Calculated properties

Task: estimate the rVV10 result for trigonal Sn2PtSe6 (P-31m, no. 162) (+0.75% biaxial strain in the (0001) plane) (remark: without LO-TO splitting).
Answer: highest phonon wavenumber at q = 0 (without LO–TO splitting) 210 cm^-1

Task: estimate the MACE-MPA-0 (machine-learned potential) result for tetragonal MnFe2ZnN (P4/mmm, no. 123) (remark: without LO-TO splitting).
Answer: highest phonon wavenumber at q = 0 (without LO–TO splitting) 545 cm^-1

Task: estimate the r2SCAN meta-GGA result for rhombohedral Nb2CoIr3 (R-3m, no. 166) (remark: doubtful; without LO-TO splitting).
Answer: highest phonon wavenumber at q = 0 (without LO–TO splitting) 339 cm^-1

Task: estimate the r2SCAN meta-GGA result for SrAg2AlGe (Imm2) (remark: without LO-TO splitting).
Answer: highest phonon wavenumber at q = 0 (without LO–TO splitting) 267 cm^-1

Q: What does DFT (PBEsol) give for tetragonal SiS2 (I-42d) (+2.25% shear strain between [110] and [001]) (remark: without LO-TO splitting)?
A: The highest phonon wavenumber at q = 0 (without LO–TO splitting) is 541 cm^-1.
As measured, unstrained SiS2 (bulk chain structure of edge-sharing tetrahedra, Ibam) has a highest zone-centre phonon of 630 cm⁻¹ (Raman).

Task: estimate the HSE06 hybrid DFT result for orthorhombic BaPdBi2 (Cmcm, no. 63) (remark: without LO-TO splitting).
Answer: highest phonon wavenumber at q = 0 (without LO–TO splitting) 142 cm^-1

Task: estimate the r2SCAN meta-GGA result for tetragonal Ga2S2Te (I4_1md, no. 109) (remark: without LO-TO splitting).
Answer: highest phonon wavenumber at q = 0 (without LO–TO splitting) 384 cm^-1

Q: What does MACE-MPA-0 (machine-learned potential) give for orthorhombic TaPd5 (Cmmm, no. 65) (+0.8% biaxial strain in the (010) plane) (remark: without LO-TO splitting)?
A: The highest phonon wavenumber at q = 0 (without LO–TO splitting) is 199 cm^-1.

Q: What does rVV10 give for monoclinic ordered Sn0.75Ge0.25Se (Pm, no. 6) (-2.25% uniaxial strain along [010], other dimensions held) (remark: without LO-TO splitting)?
A: The highest phonon wavenumber at q = 0 (without LO–TO splitting) is 191 cm^-1.

Q: What does HSE06 hybrid DFT give for Ra2ZnSO6 (Fm-3m) (remark: without LO-TO splitting)?
A: The highest phonon wavenumber at q = 0 (without LO–TO splitting) is 672 cm^-1.

Task: estimate the HISS+SOC result for cubic PoO2 (Fm-3m, no. 225) (+1% biaxial strain in the (001) plane) (remark: without LO-TO splitting).
Answer: highest phonon wavenumber at q = 0 (without LO–TO splitting) 488 cm^-1

Q: What does r2SCAN meta-GGA give for trigonal SrRhO6I (P312, no. 149) (remark: without LO-TO splitting)?
A: The highest phonon wavenumber at q = 0 (without LO–TO splitting) is 671 cm^-1.

Task: estimate the DFT (PBEsol) result for tetragonal Ba4Ge3O10 (I4/mmm, no. 139) (+0.75% uniaxial strain along [110]) (remark: without LO-TO splitting).
Answer: highest phonon wavenumber at q = 0 (without LO–TO splitting) 598 cm^-1

Task: estimate the r2SCAN meta-GGA result for monoclinic ordered Sr0.5Ca0.5Se2 (P2/c, no. 13) (remark: without LO-TO splitting).
Answer: highest phonon wavenumber at q = 0 (without LO–TO splitting) 244 cm^-1

Task: estimate the DFT (PBEsol) result for MnSnAl (P42/mmc) (remark: without LO-TO splitting).
Answer: highest phonon wavenumber at q = 0 (without LO–TO splitting) 326 cm^-1

Q: What does HSE06 hybrid DFT give for orthorhombic InSnSb2 (Cmmm, no. 65) (on the lattice of AuSnSb2) (remark: without LO-TO splitting)?
A: The highest phonon wavenumber at q = 0 (without LO–TO splitting) is 149 cm^-1.

Task: estimate the rVV10 result for ZrN2O6F2 (P-3m1) (remark: without LO-TO splitting).
Answer: highest phonon wavenumber at q = 0 (without LO–TO splitting) 1067 cm^-1

Task: estimate the DFT (PBEsol) result for orthorhombic ordered Ga0.25In0.75As (Pmn2_1, no. 31) (remark: without LO-TO splitting).
Answer: highest phonon wavenumber at q = 0 (without LO–TO splitting) 244 cm^-1

Task: estimate the rev-vdW-DF2 result for tetragonal Y2PdRh (P4/mmm, no. 123) (remark: without LO-TO splitting).
Answer: highest phonon wavenumber at q = 0 (without LO–TO splitting) 200 cm^-1

Q: What does PET-OMat-S+D3(BJ) (machine-learned potential) give for tetragonal MgIn2S4 (I-42m, no. 121) (remark: without LO-TO splitting)?
A: The highest phonon wavenumber at q = 0 (without LO–TO splitting) is 347 cm^-1.

Q: What does r2SCAN meta-GGA give for Ga3NP2 (Pmm2) (remark: without LO-TO splitting)?
A: The highest phonon wavenumber at q = 0 (without LO–TO splitting) is 595 cm^-1.

Q: What does vdW-DF give for InBiCl6 (P312) (remark: without LO-TO splitting)?
A: The highest phonon wavenumber at q = 0 (without LO–TO splitting) is 243 cm^-1.

Task: estimate the HSE06+D3(BJ) result for rhombohedral CB4Cl6O (R3m, no. 160) (remark: without LO-TO splitting).
Answer: highest phonon wavenumber at q = 0 (without LO–TO splitting) 2255 cm^-1

Q: What does PET-OMat-S (machine-learned potential) give for Nb2AlC (R3m) (on the lattice of Nb2GaC) (remark: without LO-TO splitting)?
A: The highest phonon wavenumber at q = 0 (without LO–TO splitting) is 635 cm^-1.

Q: What does r2SCAN meta-GGA give for orthorhombic ordered ScSi0.5Ge0.5 (Amm2, no. 38) (remark: without LO-TO splitting)?
A: The highest phonon wavenumber at q = 0 (without LO–TO splitting) is 332 cm^-1.

Q: What does DFT (PBEsol) give for trigonal InGa5P3Sb3 (P3m1, no. 156) (remark: without LO-TO splitting)?
A: The highest phonon wavenumber at q = 0 (without LO–TO splitting) is 347 cm^-1.

Q: What does HSE06 hybrid DFT give for monoclinic ordered AuGaSe1.5Te0.5 (C2, no. 5) (remark: without LO-TO splitting)?
A: The highest phonon wavenumber at q = 0 (without LO–TO splitting) is 239 cm^-1.

Q: What does r2SCAN meta-GGA give for monoclinic As2O2S (C2/c, no. 15) (remark: doubtful: it relaxed to a cell whose proportions differ from the given one's by over 8%; without LO-TO splitting)?
A: The highest phonon wavenumber at q = 0 (without LO–TO splitting) is 679 cm^-1.

Q: What does HSE06 hybrid DFT give for CuAl2-type FeGe2 (+2.4% biaxial strain in the (110) plane) (remark: doubtful; without LO-TO splitting)?
A: The highest phonon wavenumber at q = 0 (without LO–TO splitting) is 223 cm^-1.

Q: What does r2SCAN+D3(BJ) give for monoclinic YClBr2 (C2/m, no. 12) (+2.25% biaxial strain in the (001) plane, other dimensions held) (remark: without LO-TO splitting)?
A: The highest phonon wavenumber at q = 0 (without LO–TO splitting) is 258 cm^-1.

Q: What does r2SCAN+D3(BJ) give for monoclinic BiSAt (P2_1/m, no. 11) (remark: without LO-TO splitting)?
A: The highest phonon wavenumber at q = 0 (without LO–TO splitting) is 250 cm^-1.

Task: estimate the PET-OMat-S (machine-learned potential) result for stannite-type Cu2HgGeS4 (remark: without LO-TO splitting).
Answer: highest phonon wavenumber at q = 0 (without LO–TO splitting) 349 cm^-1